| Formula | Space group | Case | experiment | Theory | Atomic volume [Å³ per atom] |
|---|---|---|---|---|---|
| niobium molybdenum carbide (NbMo₂C₂) | R3̄m | - | - | PBEsol | 11.8 |
| Sc₂O₂S | P3̄m1 | - | Sc2O2S (P63/mmc): volume = 13.43 Å³/atom (diffraction) | r²SCAN | 13.5 |
| ordered BeSe₀.₅Te₀.₅ | I4̄2d | (100) in-plane biaxial strain of +0.75% | - | r²SCAN | 20.0 |
| Pb₂Si₃C₃ | Pm | - | - | rVV10 | 17.1 |